Task: estimate the HSE06 result for trigonal Cu2Ga2Sn (P-3m1, #164).
Answer: calculated band gap 0.00 eV

Q: What does r2SCAN give for Ca2SnSe2S (Imm2)?
A: The calculated band gap is 1.51 eV.

Q: What does HSE06 give for hexagonal Ca3N2 (tricalcium dinitride) (P63/mmc, #194)?
A: The calculated band gap is 1.56 eV.
Experiment gives Ca3N2 (α, anti-bixbyite, Ia-3) a band gap of 1.55 eV.

Q: What does vdW-DF-cx give for tetragonal Zr4C3N (P4/mmm, #123)?
A: The calculated band gap is 0.00 eV.

Task: estimate the DD-RSH-CAM result for triclinic NbS2F2 (P-1, #2) (under 4 GPa).
Answer: calculated band gap 3.32 eV

Task: estimate the PBEsol result for orthorhombic AgCu2PS4 (Pmn21, #31) (under biaxial strain of +1.6% in the (001) plane).
Answer: calculated band gap 1.03 eV

Q: What does HISS give for orthorhombic Ti2C (dititanium carbide) (Cmcm, #63) (in the Ti2O lattice)?
A: The calculated band gap is 0.00 eV.

Q: What does mBJ give for orthorhombic Pb2HfZrO6 (Imm2, #44)?
A: The calculated band gap is 2.72 eV.

Q: What does SCAN+rVV10 give for tetragonal CaZnGe (P4/nmm, #129) (in the CaZnSn lattice)?
A: The calculated band gap is 0.00 eV.

Task: estimate the HSE06+D3(BJ) result for trigonal Pd3TeS3Se2 (P3m1, #156) (in the Pt3TeS3Se2 lattice).
Answer: calculated band gap 0.00 eV

Task: estimate the HSE06+D3 result for BeSe (P4/nmm).
Answer: calculated band gap 3.58 eV
Measurements on BeSe (F-43m) find a band gap of 4.2 eV.

Q: What does GW (G0W0 from HSE06) give for monoclinic AlGa2P2Sb (Cm, #8) (under biaxial strain of -2% in the (100) plane)?
A: The calculated band gap is 1.33 eV.

Task: estimate the HSEsol+SOC result for hexagonal La2Pd2GeAs (P-6m2, #187) (under 4 GPa).
Answer: calculated band gap 0.00 eV

Task: estimate the HISS+SOC result for tetragonal HfSb2 (hafnium diantimonide) (P4/nmm, #129) (+6.75% shear, axes [110] and [001]).
Answer: calculated band gap 0.00 eV

Q: What does GW (G0W0 from r²SCAN) give for rhombohedral ScSbNi2O6 (R3, #146) (-1.5% (11-20) biaxial strain, out-of-plane dimension fixed) (remark: not the ground state)?
A: The calculated band gap is 4.14 eV.

Task: estimate the GW (G0W0 from HSE06) result for tetragonal CaCuTeF (P4/nmm, #129) (under biaxial strain of -0.75% in the (001) plane).
Answer: calculated band gap 2.91 eV

Task: estimate the PBEsol result for monoclinic GaAl6Sb3As4 (C2/m, #12).
Answer: calculated band gap 0.00 eV

Task: estimate the rVV10 result for trigonal Ti3S2Te4 (P3m1, #156) (under 2 GPa).
Answer: calculated band gap 0.00 eV

Q: What does vdW-DF-cx give for MgLa2SiO6 (R-3)?
A: The calculated band gap is 3.89 eV.

Task: estimate the HSE06 result for tetragonal Mo8Si3Ge (P422, #89).
Answer: calculated band gap 0.00 eV

Q: What does HSE06 give for trigonal Cu2CrO2 (P-3m1, #164) (remark: not the ground state)?
A: The calculated band gap is 0.00 eV.

Q: What does LDA give for monoclinic BaGe2P2 (C2/m, #12)?
A: The calculated band gap is 0.00 eV.

Q: What does HSEsol give for cubic Mg2AuAg (Fm-3m, #225)?
A: The calculated band gap is 0.00 eV.

Task: estimate the HSE06 result for hexagonal SiSn (P-6m2, #187).
Answer: calculated band gap 0.67 eV

Q: What does BEEF-vdW give for La2PtAl (Amm2)?
A: The calculated band gap is 0.00 eV.

Q: What does SCAN give for zinc-blende gallium mononitride (F-43m, #216) (under biaxial strain of -2.4% in the (001) plane)?
A: The calculated band gap is 2.30 eV.
Experimentally, unstrained GaN (F-43m) has a band gap of 3.28 eV.

Q: What does CAM-B3LYP give for NaAuC2 (C2/m)?
A: The calculated band gap is 4.30 eV.

Task: estimate the WC result for orthorhombic GaAl2BAs4 (Pmm2, #25) (in the GaAl2BP4 lattice).
Answer: calculated band gap 0.41 eV

Q: What does r²SCAN-L give for orthorhombic Hf3B4 (Immm, #71)?
A: The calculated band gap is 0.00 eV.

Q: What does HSE06 give for triclinic ZnSiO3 (zinc metasilicate) (P-1, #2)?
A: The calculated band gap is 5.07 eV.

Q: What does HSE06 give for tetragonal AgPN2 (I-42d, #122) (under 12 GPa)?
A: The calculated band gap is 3.65 eV.

Q: What does PBEsol give for tetragonal Ca4La4IrRu (I4/mmm, #139) (under biaxial strain of -1% in the (001) plane)?
A: The calculated band gap is 0.00 eV.